Compound & Space group & Case & Theory & Remark & V/N [Å^3/atom] & experiment \\
\hline
cubic cesium thallium trichloride (CsTlCl3) & Fm-3m, #225 & - & vdW-DF2 & - & 38.2 & - \\
tetragonal Li2Ge5 (lithium germanide) & P4/mbm, #127 & - & PET-OMAD-S (machine-learned potential) & - & 16.3 & - \\
tetragonal CsAgO (cesium silver oxide) & I4/mmm, #139 & - & r2SCAN & - & 27.2 & volume 26.96 Å³/atom (diffraction) \\
Ni3ZnO4 & Pm-3n & - & rigid-ion Morse (force field) & - & 11.0 & - \\
monoclinic SnSi5 (tin silicide) & C2/m, #12 & -1.5% biaxial strain in the (100) plane & PET-MAD-S 1.6 (machine-learned potential) & - & 21.9 & - \\
brannerite-type cadmium metavanadate & C2/m, #12 & - & PBEsol & - & 11.8 & volume 12.01 Å³/atom (diffraction) \\
trigonal GaAl2As3 (gallium aluminum arsenide) & P3m1, #156 & - & PBEsol & - & 22.8 & - \\
HfZr2TiO8 & Pmm2 & - & LDA & - & 10.2 & - \\
rhombohedral nickel monoaluminide (NiAl) & R-3m, #166 & - & PBE & - & 12.6 & NiAl (Pm-3m): volume 11.96 Å³/atom (diffraction) \\
Sr2HfTiO6 & P4/mmm & at 3 GPa & SevenNet-l3i5 (machine-learned potential) & - & 13.1 & - \\
CaFe3Al9 & R32 & - & PBE & - & 16.7 & - \\
monoclinic NiCoGeSi & P21, #4 & +1.6% biaxial strain in the (001) plane & SevenNet-l3i5 (machine-learned potential) & - & 12.1 & - \\
orthorhombic Sn2Si (tin silicide) & Imm2, #44 & - & PBE & - & 30.6 & - \\
PbHgS2 & I4/mcm & - & r2SCAN+rVV10 & - & 22.6 & - \\
tetragonal Ga5PAs4 & I-4m2, #119 & - & PBE & - & 23.1 & - \\
cubic lanthanum aluminate & Pm-3m, #221 & - & PET-MAD-S 1.6 (machine-learned potential) & - & 10.8 & volume 11.11 Å³/atom (diffraction) \\
orthorhombic Ba2TiSnO6 (barium titanium tin oxide) & Pmm2, #25 & +1.2% biaxial strain in the (100) plane & PBE & - & 14.3 & - \\
In3AlN4 & Pm & +0.75% biaxial strain in the (100) plane & GFN1-xTB (tight binding) & - & 16.2 & - \\
tetragonal Y-Pt-Ga compound YPt2Ga2 & I4/mmm, #139 & -3% biaxial strain in the (110) plane & PET-OMAD-S (machine-learned potential) & - & 17.6 & - \\
monoclinic Mg4ZrTiO8 (magnesium zirconium titanium oxide) & C2/m, #12 & - & SevenNet-l3i5 (machine-learned potential) & - & 11.6 & - \\
monoclinic Nb2TiWO8 (niobium titanium tungsten oxide) & Cm, #8 & - & r2SCAN & - & 12.7 & - \\
ZnSiO3 & Imm2 & +2.4% uniaxial strain along [100] & rigid-ion Morse (force field) & - & 9.2 & unstrained ZnSiO3 (C2/c): volume 11.05 Å³/atom (diffraction) \\
rhombohedral CdMnS2 (cadmium manganese sulfide) & R3m, #160 & - & PET-OMat-S (machine-learned potential) & not the ground state & 24.1 & - \\
cubic Sr2CaMoO6 (strontium calcium molybdenum oxide) & Fm-3m, #225 & - & PBEsol & - & 13.9 & Sr2CaMoO6 (P21/c): volume 13.79 Å³/atom (diffraction) \\